Calculated properties

WMoSeTe3, sheet / HSE06 / computed smallest direct gap 1.552 eV
ordered In0.5Ga1.5O3 [R3], ε_biax = +3% in the (0001) plane, all other strains zero / HSE06@PBE / computed smallest direct gap 3.539 eV [expt.: In0.5Ga1.5O3 (alloy, monoclinic beta-Ga2O3 type (dominant), C2/m): band gap = 4.55 eV (film)]
TiSiC2 [R3m], +2% [0001] uniaxial strain / PBEsol / computed smallest direct gap 1.291 eV
ordered W0.5Mo0.5S0.5Se1.5 [P3m1], [1-100]–[11-20] shear strain: +4.5% / HSE06@PBE / computed smallest direct gap 2.042 eV
ordered W0.5Mo0.5SSe [Pm] / PBE+D3(BJ) / computed smallest direct gap 1.106 eV [expt.: W0.5Mo0.5SSe (alloy, P63/mmc): optical gap = 1.74 eV (nanostructure, UV-Vis absorbance)]
4H-GeC / PBE0@PBE / computed smallest direct gap 4.885 eV
thortveitite-type In2Si2O7, under biaxial strain of +1.5% in the (100) plane / HSE06@PBE / computed smallest direct gap 4.269 eV
LiInTe2 [I-42d], cell parameters taken from LiGaTe2 / PBE0@PBE / computed smallest direct gap 3.107 eV [expt.: unstrained LiInTe2 (tetragonal, I-42d): band gap = 1.5 eV (direct)]